Calculated properties

Nb2CN in P-3m1, +1.5% biaxial strain in the (10-10) plane; r²SCAN; average DOS within approximately ±0.4 eV of the Fermi level 0.386 states/eV per atom; total energy per atom referenced to zero strain 9.487 meV atom⁻¹; average in-plane normal stress (+ tensile, − compressive) 9.293 GPa
C$_{10}$H$_{4}$F$_{2}$O$_{2}$S in Pnma, no. 62, external pressure of 3 GPa; HSE06+D3; first-shell F bond distance (max.) 1.349 Å; ΔV/V$_{0}$ -14.26 %
CdAlGaS2Te2 in C2; AM05 (remark: doubtful: it includes the strain energy of another functional's geometry); E$_{f}$ -0.54 eV per atom
CdV$_{2}$O$_{4}$ in Cmcm, no. 63; GGA-PBEsol (remark: not the ground state; doubtful); spin polarisation in the vicinity of the Fermi level 18.64 %; largest atomic spin magnetic moment 0.388 μB [experimental value: CdV2O4 (I41/amd): ordered moment 1.19 μB (powder, for V)]
K4Li2AlGaP4 in I222, at 8 GPa; mTASK; computed band gap 3.37 eV
Pd$_{2}$B in Pnnm, no. 58, +2.25% biaxial strain parallel to (001), zero out-of-plane strain; SevenNet-l3i5 (machine-learned potential); total energy per atom referenced to zero strain 14.17 meV atom⁻¹; average in-plane normal stress (+ tensile, − compressive) 7.238 GPa
TaW2S6 in Cm, +1.6% uniaxial strain along [010]; r²SCAN+D3(BJ); unit-cell parameter a 12.24 Å; b lattice parameter 3.281 Å; c-axis length 9.608 Å; ρ$_{calc}$ 7.400 g/cm³; average nearest-neighbour interatomic distance 2.412 Å; shortest Ta–neighbor distance in the first coordination shell 2.444 Å
KCdCrBr$_{6}$ in P312, no. 149, -0.5% equibiaxial strain in (0001); r²SCAN; largest atomic spin magnetic moment 3.035 μB; total energy per atom referenced to zero strain 0.222 meV atom⁻¹; average in-plane normal stress (+ tensile, − compressive) -0.192 GPa
Al$_{3}$B$_{2}$N$_{3}$As$_{2}$ in R3m, no. 160; PET-MAD-S 1.6 (machine-learned potential); c$_{11}$ 212.1 GPa; c$_{12}$ 128.7 GPa; c$_{13}$ 11.06 GPa; c$_{33}$ 195.3 GPa; c$_{44}$ -11.10 GPa
Hf$_{2}$RuPdAs$_{2}$ in I$\bar{4}$2d, no. 122; r²SCAN; E$_{f}$ -0.85 eV per atom
Ti6O in P-31c, +2.4% biaxial strain in the (10-10) plane; GGA-PBEsol; volume 15.1 Å³/atom [experimental value: unstrained Ti6O (P-31c): volume 15.49 Å³/atom (diffraction)]
SrLaVO$_{4}$ in Cmcm, no. 63; r²SCAN; volume 13.4 Å³/atom
SrAg$_{2}$GeS$_{2}$Se$_{2}$ in P1, no. 1; GW (G₀W₀@HSE06); computed band gap 1.36 eV
NbVRu$_{3}$Sn$_{2}$ in R3m, no. 160; PET-OMAD-S (machine-learned potential); c$_{44}$ 80.66 GPa; Poisson's ratio (Hill) 0.324; isotropic aggregate V$_{P}$ 5.510 km/s; polycrystalline transverse sound velocity 2.813 km/s; θ$_{D}$^el 368.4 K
BaPb$_{2}$Sc$_{4}$O$_{9}$ in R$\bar{3}$m, no. 166; GGA-PBEsol; volume 13.9 Å³/atom
rhombohedral Al$_{4}$C$_{3}$ in R$\bar{3}$m, no. 166, [0001], [11$\bar{2}$0] shear strain component = +3.38%; DD-RSH-CAM; computed minimum direct band gap 3.004 eV
Cr$_{5}$NiTe$_{8}$ in P2/m, no. 10, -1.5% equibiaxial strain in (001); GGA-PBEsol; net magnetic moment μ 1.01 μ_B/atom
Co$_{4}$PtRh$_{3}$ in R3m, no. 160; r²SCAN (remark: doubtful); E$_{f}$ 0.03 eV per atom
La2GaTe in P4/mmm; GGA-PBEsol; minimum optical phonon frequency ω$_{min}$ at the Γ point (imaginary modes negative) 56.53 1/cm
Hf$_{3}$V$_{3}$GeSi$_{2}$ in P$\bar{6}$2m, no. 189; r²SCAN+SOC; average DOS within approximately ±0.2 eV of the Fermi level 0.730 states/eV per atom; largest atomic spin magnetic moment 1.540 μB; largest orbital moment magnitude on any atom 0.053 μB
PdAuSn2 in P-3m1, at 2 GPa; r²SCAN; average DOS within approximately ±0.2 eV of the Fermi level 0.318 states/eV per atom; ⟨v$_{F}$⟩ 10.31 10⁵ m/s; G$_{VRH}$ 29.59 GPa; VRH Young's modulus 81.68 GPa; c$_{11}$ 137.9 GPa; c$_{12}$ 108.1 GPa
CoPt$_{4}$Fe$_{3}$ in I4/mmm, no. 139; EAM (force field) (remark: not the ground state); volume 12.8 Å³/atom
CaAg$_{2}$AlSe$_{4}$ in I222, no. 23, fixed BaAg$_{2}$AlSe$_{4}$ cell; DFT-LDA; average DOS within approximately ±0.2 eV of the Fermi level 0.329 states/eV per atom
AgFe$_{2}$GaTe$_{4}$ in Fmm2, no. 42; GGA-PBEsol (remark: not the ground state); unit-cell parameter a 8.603 Å; b lattice parameter 8.618 Å; c-axis length 11.92 Å; ρ$_{calc}$ 6.009 g/cm³; average nearest-neighbour interatomic distance 2.586 Å